DFT results

NaNCO (R3m), +2.4% isotropic strain within the (0001) plane
functional: DFT (r2SCAN)
mean atomic volume: 14.3 A^3/atom
measured: unstrained NaNCO (R3m): volume = 13.93 Å³/atom (diffraction)

hexagonal close-packed zinc metal, +2.4% biaxial (0001) strain at constant perpendicular cell length
functional: PBEsol+D3(BJ)
theoretical bandgap energy: 0.00 eV
measured: unstrained Zn (P63/mmc): band gap = 0 eV (a metal, no gap)

Cu3ScGa2O6 (C2/m)
functional: DFT (PBEsol)
effective mass of electrons: 0.57 m₀

WHfSi (I4mm)
functional: DFT (PBEsol)
DOS within ~0.2 eV of E_F: 0.460 states/eV per atom
mean Fermi speed: 4.239 10⁵ m/s
VRH shear modulus G: 80.45 GPa
Young's modulus (Voigt–Reuss–Hill average): 211.3 GPa
second-order elastic constant C11: 304.6 GPa
second-order elastic constant C12: 139.1 GPa

MgCNi3 (Pm-3m)
functional: PET-MAD-S 1.6 (machine-learned potential)
lowest optical phonon frequency at Γ (imaginary shown as negative): 159.8 cm⁻¹

Ta2VN3 (P-6m2)
functional: DFT-LDA
mean atomic volume: 9.7 A^3/atom

TaAgCo2 (P4/mmm)
functional: DFT (PBE)
compression modulus: 206 GPa

CdIn2S4 (cadmium thioindate) (Fd-3m)
functional: DFT-LDA
effective mass of electrons: 0.10 m₀
measured: electron mass = 0.17 m_e (Faraday effect)

NbTa3 (P4/mmm), lattice parameters set to NbMo3 values
functional: DFT (PBEsol)
(ρλ)_ab: 3.888 10⁻¹⁶ Ω m²
ρλ along the c-axis: 3.825 10⁻¹⁶ Ω m²

CsCl-type caesium bromide
functional: DFT-LDA
longitudinal wave speed c_L in a polycrystal: 2.748 km s⁻¹
polycrystalline shear wave velocity: 1.570 km s⁻¹
Debye characteristic temperature from elastic data: 158.4 K
measured: longitudinal speed of sound = 2.464 km/s (CsCl structure, polycrystal, derived from elastic constants and density, VRH average), transverse speed of sound = 1.408 km/s (CsCl type, single crystal, 298 K, Hill average of single-crystal constants, ultrasonic pulse), Debye temperature = 136.8 K (CsCl structure, 293 K, from elastic constants, Hill average of single-crystal constants)

TaNbN2 (P-6m2)
functional: MACE-MPA-0 (machine-learned potential)
compression modulus: 404 GPa

NbO (niobium(II) oxide) (Pm-3m)
functional: DFT (PBEsol)
DOS within ~0.2 eV of E_F: 0.373 states/eV per atom
VRH shear modulus G: 162.0 GPa
Young's modulus (Voigt–Reuss–Hill average): 403.8 GPa
second-order elastic constant C11: 589.6 GPa
second-order elastic constant C12: 102.5 GPa
second-order elastic constant C44: 122.7 GPa

c-boron nitride
functional: hybrid DFT (HSE06)
theoretical bandgap energy: 5.95 eV
measured: band gap = 6.1 eV (zinc blende, indirect)

wurtzite magnesium selenide (P63mc)
functional: GW (G₀W₀@PBE)
theoretical bandgap energy: 4.08 eV
measured: MgSe (zinc blende, F-43m): band gap = 4.05 eV (300 K)

O3-sodium cobalt oxide (R-3m)
functional: PET-OMAD-S (machine-learned potential)
mean atomic volume: 9.3 A^3/atom

MoAg (Pmma)
functional: DFT (PBE)
remark: without LO-TO splitting
maximum zone-center phonon frequency (no LO-TO splitting): 194 cm⁻¹

AlScIn2N4 (I-4m2)
functional: r2SCAN+rVV10
hole eff. mass (directional harmonic avg.): 0.834 m₀

Li3Sb (Fm-3m), -1.5% uniaxial strain along [111]
functional: DFT (r2SCAN)
lattice parameter along the a axis: 6.500 Å
crystal density: 3.449 g/cm³
average nearest-neighbor distance ⟨d_NN⟩: 2.785 Å
minimum first-shell distance around Sb: 2.784 Å
largest Sb–ligand distance in the first coordination shell: 2.825 Å
mean ε_trans: 0.037 %
measured: unstrained Li3Sb (Fm-3m): a = 6.572 Å (powder); unstrained Li3Sb (β, Fm-3m): density = 3.29 g/cm³

Mg3ZnTe4 (P-43m)
functional: r2SCAN+D3(BJ)
remark: doubtful: it includes the strain energy of another functional's geometry
ΔE_mix vs. F-43m ZnTe and F-43m MgTe: 14.15 meV/atom

ZrSiC2 (P3m1)
functional: WC
formation enthalpy: -0.05 eV atom⁻¹

HfTiB4 (Pmmm)
functional: DFT (PBEsol)
compression modulus: 263 GPa

YScGa2N4 (P4mm)
functional: DFT (PBEsol)
remark: doubtful
effective mass of electrons: 0.26 m₀

Ta (elemental tantalum) (Im-3m), -1% isotropic strain within the (001) plane
functional: spline MEAM (force field)
mean atomic volume: 18.2 A^3/atom
measured: unstrained Ta (Im-3m): volume = 18.01 Å³/atom (diffraction)

Heusler HfAu2In
functional: DFT (PBEsol)
DOS within ~0.2 eV of E_F: 0.315 states/eV per atom
VRH shear modulus G: 30.47 GPa
Young's modulus (Voigt–Reuss–Hill average): 85.58 GPa
second-order elastic constant C11: 161.8 GPa
second-order elastic constant C12: 142.4 GPa
second-order elastic constant C44: 62.33 GPa